Simulation summary

crystal, symmetry, system, functional, calculated band gap [eV], measured
trigonal Sn2TiS3Se3, "P3m1, #156", at a pressure of 2 GPa, GW (G₀W₀@HSE06), 1.13, -
rhombohedral PtRh, "R-3m, #166", -, HSE06, 0.00, -
tetragonal LaZnGa, "P4/nmm, #129", -, HSE06, 0.00, -
tetragonal ordered Ba0.75Ca0.25, "I4/mmm, #139", in the Ba3Sr lattice, HSE06, 0.00, -
monoclinic ordered Sr0.5Ca0.5Mg2PAs, "Cm, #8", -, vdW-DF, 1.62, -
tetragonal Mg2HgBe2S5, "I-4m2, #119", at a pressure of 1.5 GPa, HSE06, 3.16, -
orthorhombic LiMgAuSe2, "Pccm, #49", -, r²SCAN, 2.43, -
rhombohedral ordered CuS0.5Te0.5, "R3m, #160", -, HISS+SOC, 0.00, -
orthorhombic NaBiHf2O6, "Imm2, #44", "uniaxial strain ∥ [001]: +2%, transverse dimensions constant", GW (G₀W₀@r²SCAN), 4.45, -
Ru3Ni, Pmm2, -, HISS, 0.00, -
WO3, P-421m, -2.25% biaxial strain in the (100) plane, HISS, 3.29, unstrained WO3 (monoclinic): band gap = 2.6 eV (approximate value)
La2IrAg, R3m, on the lattice of La2NiAg, mBEEF, 0.00, -
trigonal InSiTe3, "P-31m, #162", -, optB88-vdW, 0.42, -
galena (PbS), Fm-3m, -, GW (G₀W₀@PBE), 0.59, "band gap = 0.42 eV (NaCl type, 300 K, direct)"
monoclinic BeHgZn3S3Te2, "Cm, #8", -, r²SCANh, 1.41, -
chalcopyrite BeSiN2, -, at a pressure of 2.5 GPa, HLE17, 4.73, -
RhPS, P213, -, MGGAC, 1.99, -
rhombohedral KBrF2, "R-3m, #166", -, AM05, 2.68, -
skippenite (Bi2Se2Te), R-3m, +3.6% shear strain between [1-100] and [11-20], TASK, 1.40, "unstrained Bi2Se2Te (alloy, R-3m): band gap = 0.25 eV (ARPES at 10-80 K)"
scheelite-type BaWO4, -, C2/c before relaxation, PBEsol, 4.61, -
tetragonal HfTiNbGe, "P4mm, #99", -, rVV10, 0.00, -
rhombohedral ordered Mg0.2Cd0.2Hg0.6Te, "R3m, #160", -, WC, 0.00, -
Ge3Sb2Se2Te4, R3m, -, optPBE-vdW, 0.00, -
monoclinic YW5, "P2/m, #10", -, HSE06, 0.00, -